Simulation summary

We ran DFT-r2SCAN on NbMnFeAl (F-43m) and found that its E_form is -0.20 eV per atom.
When Zr7Ir2B10 (Cmmm) is calculated with DFT-HSE06, the HSE06 bulk modulus is 241 GPa, the shear modulus (HSE06) is 197 GPa and the Young's modulus E from the HSE06 hybrid functional is 464 GPa.
When KLiLa5MoTc4O18 (P1) is calculated with DFT-HSE06, the calculated energy gap is 1.32 eV.
We ran DFT-r2SCAN on the (210) surface of Fe3Al (Fm-3m) and found that its E_vac − E_F is 4.31 eV.
We ran DFT-r2SCAN on TiIn2Sn (Pbam) and found that its E_form is -0.19 eV per atom.
When Au2Sc2SnS4 (Amm2) is calculated with r2SCAN+rVV10, the theoretical density is 6.09 g/cm³, the formation energy with respect to competing phases is 81 meV per atom, the cohesive energy (E_coh) is 4.80 eV per atom and the N(E_F) is 0.10 per eV per atom.
We ran r2SCAN+rVV10 on the (01-12) facet of ScBePS (P3m1) and found that its surface energy σ is 0.84 J m⁻².
Experimentally, CuRh2O4 (I41/amd) has a volume of 10.76 Å³/atom (295 K, diffraction). When CuRh2O4 (I41/amd) is calculated with r2SCANh, the atomic volume is 10.7 Å^3/atom.